Calculated properties

compound  space group  system  functional  remark  result  measured
trigonal Ba5Rh2O9  No. 150  -  r2SCAN  without LO-TO splitting  ω_max(Γ) 593 cm-1  -
rhombohedral CdSnAsP  No. 160  holes  r2SCAN + SOC  The undoped crystal's own electrons and holes change the coefficient by 10 μV/K or more up to 10²⁰ per cm³ at 300 K, up to 10²⁰ at 600 K and up to 10²⁰ at 900 K, and the second set's often at heavier doping and lower temperature too. Those values, of which some even have their sign reversed, hang on the overlap, and on giving electrons and holes the same relaxation time. r2SCAN can close a real gap. HSE06 gives these bands a gap of 0.05 eV  300 K Seebeck coefficient when doped to 1e+18 carriers per cubic centimeter -28 μV/K; 300 K Seebeck coefficient when doped to 1e+19 carriers per cubic centimeter -6 μV/K; 300 K Seebeck coefficient when doped to 1e+20 carriers per cubic centimeter 98 μV/K; 300 K Seebeck coefficient when doped to 1e+21 carriers per cubic centimeter 35 μV/K  -
tetragonal PdO  P42/mmc  at 600 K  r2SCAN  -  cubic force at classical thermal amplitudes (% of harmonic) 20; 100 × τ_4ph⁻¹/τ_total⁻¹ for heat-carrying modes 18; off-diagonal contribution to lattice thermal conductivity in percent 0.00  -
cubic WAl12  No. 204  calculated at 300 K  r2SCAN  -  wavenumber below which vibrational modes carry 50% of the heat current 78 cm-1; wavenumber below which vibrational modes carry 90% of the heat current 244 cm-1  -
LiNbO3-type FeScO3  No. 161  -  r2SCAN+U  -  one-dimensional rms displacement of Fe atoms at 0 K 0.039 angstrom; one-dimensional rms displacement of Sc atoms at 0 K 0.041 angstrom; one-dimensional rms displacement of O atoms at 0 K 0.053 angstrom  -
Ba2YWO6  P42/m  -  r2SCAN+U and HSE06  -  position of the strongest infrared absorption band 554 cm-1; maximum IR mode intensity 2637 km/mol; combined IR intensity of all vibrational modes 11418 km/mol; ωLO,max 702 cm-1  -
cubic VCoGe  No. 216  -  r2SCAN  signs depend on the cell's orientation  piezo coefficient d14 -16.2 pC/N  -
monoclinic C4H6CoO6  No. 14  -  r2SCAN+U+rVV10  -  vibrational free energy F_vib at T = 50 K 186 meV per atom; vibrational free energy F_vib at T = 100 K 185 meV per atom; vibrational free energy F_vib at T = 200 K 179 meV per atom; vibrational free energy F_vib at T = 298 K 169 meV per atom; vibrational free energy F_vib at T = 600 K 117 meV per atom; vibrational free energy F_vib at T = 1000 K 8 meV per atom  -
tetragonal Ba3Hf2S7  No. 139  electrons  HSE06 + SOC  -  peak thermoelectric power factor per relaxation time at 300 K for a thermopower magnitude of 100 μV/K or more 5.4 ×10¹⁰ W/(m K² s)  -
double perovskite Ba2HoRuO6  -  calculated at 600 K  r2SCAN  -  cubic force at classical thermal amplitudes (% of harmonic) 22; 100 × τ_4ph⁻¹/τ_total⁻¹ for heat-carrying modes 25; off-diagonal contribution to lattice thermal conductivity in percent 13  -
orthorhombic gallium monoxide (GaO)  No. 71  calculated at 300 K  r2SCAN  -  lattice thermal conductivity 15 W/(m K); kL (no isotope scattering) 15 W/(m K); lattice thermal conductivity at a grain size of 100 nm 7.6 W/(m K); lattice thermal diffusivity 6.0 mm²/s; volumetric specific heat at constant volume 2.47 MJ/(m³ K); heat-capacity-weighted phonon–phonon linewidth in per cent of frequency 4.1  -
rhombohedral K4CdP2  No. 166  -  r2SCAN+rVV10 and r2SCAN  -  dimensionless Fröhlich coupling strength for electrons 1.26; Eb (electron polaron) 29 meV; m*_pol (electron) 0.36 m₀; valence-band Fröhlich constant 4.07; polaronic binding energy of a hole 96 meV; average energy of the polar longitudinal-optic modes 22 meV  -
monoclinic TlCr3S5  No. 12  calculated at 300 K  r2SCAN  -  median group velocity vg of the heat carriers in the most thermally resistive direction 0.94 km s⁻¹; median relaxation time of heat-carrying phonons along the lowest-κ direction 4.6 ps  -
tetragonal cadmium indium selenide (CdIn2Se4)  No. 111  -  r2SCAN+rVV10 and r2SCAN  -  position of the strongest infrared absorption band 183 cm-1; maximum IR mode intensity 534 km/mol; combined IR intensity of all vibrational modes 1171 km/mol; ωLO,max 237 cm-1  -
cubic PbZrO3  Pm-3m  electrons  r2SCAN + SOC  -  300 K Seebeck coefficient when doped to 1e+18 carriers per cubic centimeter -447 μV/K; 300 K Seebeck coefficient when doped to 1e+19 carriers per cubic centimeter -254 μV/K; 300 K Seebeck coefficient when doped to 1e+20 carriers per cubic centimeter -94 μV/K; 300 K Seebeck coefficient when doped to 1e+21 carriers per cubic centimeter -25 μV/K  -
Cd4Se3S  Pmn21  -  r2SCAN  -  na 2.467; refractive index for polarisation parallel to the b-axis 2.465; refractive index for light polarized along the c axis 2.486  CdSe0.75S0.25 (alloy, P63mc): refractive index 2.38 (film, transmission)
Pt3Sb  I4/mmm  holes  HSE06 + SOC  -  300 K Seebeck coefficient when doped to 1e+18 carriers per cubic centimeter -5 μV/K; 300 K Seebeck coefficient when doped to 1e+19 carriers per cubic centimeter -5 μV/K; 300 K Seebeck coefficient when doped to 1e+20 carriers per cubic centimeter -5 μV/K; 300 K Seebeck coefficient when doped to 1e+21 carriers per cubic centimeter -1 μV/K  -
rhombohedral Al3Sn(BO3)4  No. 155  -  r2SCAN  may be too low, without LO-TO splitting  phonon cutoff frequency 1437 cm-1  -
orthorhombic cesium tetrathioantimonate (Cs3SbS4)  No. 62  -  r2SCAN+rVV10  -  one-dimensional rms displacement of Cs atoms at 0 K 0.053 angstrom; one-dimensional rms displacement of Sb atoms at 0 K 0.042 angstrom; one-dimensional rms displacement of S atoms at 0 K 0.065 angstrom  -
tetragonal niobium oxytrichloride (NbOCl3)  No. 113  -  r2SCAN+rVV10  -  average on-site harmonic force constant for niobium 422 N/m; average on-site harmonic force constant for oxygen 241 N/m; average on-site harmonic force constant for chlorine 101 N/m  -
BaCr(AsO4)2  C2/m  at 300 K  r2SCAN+U  -  cutoff frequency for 50% of the phonon heat transport in 100 nm grains 117 cm-1; cutoff frequency for 90% of the phonon heat transport in 100 nm grains 366 cm-1  -
orthorhombic PtP2O6  No. 53  -  r2SCAN  -  phonon cutoff frequency 1300 cm-1; highest LO phonon frequency at Γ 1285 cm-1; first moment of the normalized phonon density of states 532 cm-1; θD (from mean phonon frequency) 1020 K; largest frequency gap in the phonon band structure 86 cm-1; zero-point energy correction 98.9 meV per atom  -
maricite sodium nickel phosphate  -  -  r2SCAN+U and HSE06  -  ωLO,max 1165 cm-1  -
rhombohedral ZnMnSeS  No. 160  -  r2SCAN  -  average on-site harmonic force constant for zinc 103 N/m; average on-site harmonic force constant for manganese 107 N/m; average on-site harmonic force constant for selenium 134 N/m; average on-site harmonic force constant for sulfur 130 N/m  -